Within PBEsol, Al2SnSe (I-42d) (+3% biaxial strain in the (110) plane, other dimensions held) (remark: without LO-TO splitting) is found to have a highest optical phonon frequency at Γ of 320 cm-1.

krypton (P63/mmc) (pressure: 3 GPa) was studied in LDA (remark: without LO-TO splitting), where its highest optical phonon frequency at Γ equals 115 cm-1.

Within r2SCAN, Lu5O12TlW (P1) (remark: without LO-TO splitting) is found to have a highest optical phonon frequency at Γ of 819 cm-1.

Within HSE06, AuCu2Mg (I4/mmm) (remark: without LO-TO splitting) is found to have a highest optical phonon frequency at Γ of 264 cm-1.

As measured, unstrained ZnO (P63mc) has a highest zone-centre phonon of 551.7 cm⁻¹ (single crystal, 10 K, inelastic neutron scattering). wurtzite zinc monoxide (P63mc) (ε_biax = -3% in the (10-10) plane) was studied in PET-OMAD-S (machine-learned potential) (remark: without LO-TO splitting), where its highest optical phonon frequency at Γ equals 531 cm-1.

Within MACE-MPA-0+D3(BJ) (machine-learned potential), CaAl2S4 (I422) (remark: without LO-TO splitting) is found to have a highest optical phonon frequency at Γ of 510 cm-1.

Ti3AuRh2 (P4/mmm) was studied in PBEsol (remark: without LO-TO splitting), where its highest optical phonon frequency at Γ equals 288 cm-1.

Within PET-MAD-S 1.6+D3(BJ) (machine-learned potential), Cd2Hg3STe4 (Cm) (remark: without LO-TO splitting) is found to have a highest optical phonon frequency at Γ of 254 cm-1.

B2 RuAl (Pm-3m) (+4.5% shear strain between [001] and [110]) was studied in HSE06 (remark: without LO-TO splitting), where its highest optical phonon frequency at Γ equals 350 cm-1.

Measurements on unstrained Mg2GeO4 (Fd-3m) find a highest zone-centre phonon of 777 cm⁻¹ (powder, Raman). magnesium orthogermanate (Imma) (uniaxially strained by -1% along [001]) was studied in rigid-ion Morse (force field) (remark: without LO-TO splitting), where its highest optical phonon frequency at Γ equals 889 cm-1.

In experiments on SrFeO3 (Pm-3m), the highest zone-centre phonon is 559 cm⁻¹ (cubic perovskite, 300 K, far-infrared ellipsometry). Within SOGGA, cubic perovskite strontium ferrate(IV) (Pm-3m) (remark: without LO-TO splitting) is found to have a highest optical phonon frequency at Γ of 546 cm-1.

Within r2SCAN+D3(BJ), BiScO3 (R-3) (remark: without LO-TO splitting) is found to have a highest optical phonon frequency at Γ of 582 cm-1.

Within PBEsol, CGaLi (F-43m) (remark: without LO-TO splitting) is found to have a highest optical phonon frequency at Γ of 539 cm-1.

AlAsP2Sb2 (P-3m1) was studied in HSE06 (remark: without LO-TO splitting), where its highest optical phonon frequency at Γ equals 251 cm-1.

Within PET-OMat-S+D3(BJ) (machine-learned potential), Bi4CdGa4Te (R3m) (remark: without LO-TO splitting) is found to have a highest optical phonon frequency at Γ of 191 cm-1.

MgO2 (Pa-3) was studied in r2SCAN (remark: without LO-TO splitting), where its highest optical phonon frequency at Γ equals 910 cm-1.

Within PBEsol, Al5As5GaP (P3m1) (ε_biax = -2.4% in the (0001) plane) (remark: without LO-TO splitting) is found to have a highest optical phonon frequency at Γ of 445 cm-1.

Within PBEsol, IrNi (Pm-3m) (fixed IrAl cell) (remark: without LO-TO splitting) is found to have a highest optical phonon frequency at Γ of 191 cm-1.

HfS2Te2V (P-6m2) was studied in r2SCAN+rVV10 (remark: without LO-TO splitting), where its highest optical phonon frequency at Γ equals 376 cm-1.

Within HSE06, K6O2S (P-31m) (at 1.5 GPa) (remark: without LO-TO splitting) is found to have a highest optical phonon frequency at Γ of 321 cm-1.

Within PBEsol, LaMgSn (I4/mmm) (remark: without LO-TO splitting) is found to have a highest optical phonon frequency at Γ of 221 cm-1.

Within PET-OMat-S (machine-learned potential), ordered Hf1.5Ti0.5Pd (P4mm) (remark: without LO-TO splitting) is found to have a highest optical phonon frequency at Γ of 239 cm-1.

Within PBEsol, Al2AsInP2 (I-4m2) (remark: without LO-TO splitting) is found to have a highest optical phonon frequency at Γ of 419 cm-1.

Within SevenNet-l3i5 (machine-learned potential), Nb2Si (I4/mcm) (remark: without LO-TO splitting) is found to have a highest optical phonon frequency at Γ of 349 cm-1.